Simulation summary

[LDA] TiN (Fm-3m), on the lattice of TiC: density of states within about 0.2 eV of the Fermi level = 0.461 states/eV per atom, mean Fermi velocity = 6.594 10⁵ m/s
[PW91] MoVTaSi₆ (P2, #3): density of states within about 0.2 eV of the Fermi level = 0.403 states/eV per atom
[PBE] ZrTaCN (R3m, #160), with the lattice vectors of TaNbCN: density of states within about 0.2 eV of the Fermi level = 0.285 states/eV per atom, mean Fermi velocity = 7.878 10⁵ m/s
[r2SCAN] In₆Se₇ (P2₁/m, #11), uniaxially strained by -0.8% along [010]: lattice constant a = 9.549 Å, lattice constant b = 4.063 Å, lattice constant c = 17.97 Å, density = 6.023 g/cm³, mean distance to the nearest neighbour = 2.727 Å, shortest distance from Se to its first shell of neighbours = 2.656 Å [measured: In6Se7 (P21/m): a = 9.433, b = 4.068 Å (300 K, powder X-ray diffraction, on the paper's own axes)]
[PBEsol] Ga₆InP₂Sb₅ (R3m, #160): volume = 26.9 Å³ per atom
[PET-OMat-S (machine-learned potential)] IrPdNi2Si4 (Pm): formation energy = -0.53 eV per atom
[PBEsol] Sr2Ti2Bi2OF2 (I4/mmm): density of states within about 0.2 eV of the Fermi level = 0.389 states/eV per atom
[PBE] AlInTi₄N₂ (P-6m2, #187): formation energy = -1.13 eV per atom